* Ba2YCu3O8 [P4/mmm, tetragonal], (001) biaxial strain, ε = -1%: DFT-r2SCAN volume per atom 12 Å³ per atom
* Ga4Al2P5As [Pmm2, orthorhombic], -1% [010] uniaxial strain: GFN1-xTB (tight binding) volume per atom 22 Å³ per atom
* zinc-blende Sn0.5Ge0.5: PET-OMat-S (machine-learned potential) volume per atom 30 Å³ per atom
* Pt6InBi [P4/mmm, tetragonal], -0.75% [001] uniaxial strain: DFT-PBE volume per atom 17 Å³ per atom
* ordered Sn0.25Si0.75O2 [P3m1, trigonal]: MACE-MPA-0+D3(BJ) (machine-learned potential) volume per atom 20 Å³ per atom
* Ga3V3N8 [P-6], +1% biaxial strain in the (0001) plane: DFT-PBEsol volume per atom 13 Å³ per atom
* Ba2TiSnO6 [P4/mmm, tetragonal], (110) biaxial strain, ε = -3%: DFT-PBE volume per atom 13 Å³ per atom
* NbN [I4_1md, tetragonal], (001) biaxial strain, ε = -1.5%: PET-OMAD-S (machine-learned potential) volume per atom 10 Å³ per atom [lab value: unstrained NbN (Fm-3m): volume = 10.47 Å³/atom (diffraction)]
* rorisite (CaFCl) [P4/nmm]: PET-MAD-S 1.6 (machine-learned potential) volume per atom 17 Å³ per atom [lab value: volume = 17.23 Å³/atom (diffraction)]
* Sn4GeSi3 [Pmm2]: DFT-r2SCAN volume per atom 27 Å³ per atom
* CdI2-type HfS2, (0001) biaxial strain, ε = -3%: PET-OMAD-S+D3(BJ) (machine-learned potential) volume per atom 19 Å³ per atom
* cubic NaTaO3: PET-OMat-S (machine-learned potential) volume per atom 13 Å³ per atom [lab value: volume = 12.15 Å³/atom (diffraction)]
* PbHgTe2 [P3m1]: PET-MAD-S 1.6+D3(BJ) (machine-learned potential) volume per atom 41 Å³ per atom
* Ga2AlPAs2 [Cm], -2% biaxial strain in the (001) plane: PET-OMAD-S (machine-learned potential) volume per atom 21 Å³ per atom
* Ba2CdGeO5 [Pmm2, orthorhombic]: DFT-r2SCAN volume per atom 17 Å³ per atom
* ordered PbZr0.5Ti0.5O3 [I4mm, tetragonal]: DFT-PBE volume per atom 14 Å³ per atom